DFT results

| formula | symmetry | system | method | remark | result | observed |
|---|---|---|---|---|---|---|
| MnHgSeTe | P3m1 | (11-20) surface, 4.4 Å film | LDA | not the ground state | ionization potential (IP) 5.08 eV | - |
| InGa3Se4 | P21/m | nanosheet, 3L | PBEsol+D3(BJ) | - | calculated band gap Eg 1.06 eV | - |
| Pd4Pt2Ge3 | Amm2 | - | r²SCAN | - | crystal density 12.48 g/cm^3; average nearest-neighbor distance ⟨dNN⟩ 2.516 Å; a 3.624 Å; b lattice parameter 11.47 Å; length of lattice vector c 6.613 Å; mean Pt–neighbor distance (10 nearest neighbors) 2.758 Å | - |
| RuTi | - | (110) thin film, ≈9 Å thick, Ru → Rh substitution at the outermost Ru sites | LDA | - | mean density of states in a window of roughly ±0.2 eV centred on EF 0.645 states/eV per atom | - |
| Ti2VFe3 | P-3m1 | - | GGA-PBEsol | - | largest local magnetic moment (spin contribution) 0.340 μ_B; intraband plasma frequency ωp (isotropic average) 3.975 eV; Drude plasma frequency for light polarized in the basal plane 3.898 eV; free-carrier plasma energy in the c direction 4.125 eV; (ρλ)_avg over directions 9.743 10⁻¹⁶ Ω m²; (ρλ)_ab 10.10 10⁻¹⁶ Ω m² | - |
| NbVO5 | Cm | (010) surface, 7.4 Å film | r²SCAN+rVV10 | - | E_surf 0.64 J m⁻² | - |
| InGaZnO4 | R3m | Sn substituting for Ga, 1 in 4 | r²SCAN+rVV10 | - | calculated widest band gap in the vicinity of the Fermi level 1.333 eV; calculated gap between the highest occupied and lowest unoccupied levels 0.000 eV | undoped InGaZnO4 (R-3m): band gap 3.27 eV (powder, optical gap) |
| Rb8SnGeS8 | F-43m | - | LAK | doubtful: it includes the strain energy of another functional's geometry | formation energy from the elements -1.19 eV/atom | - |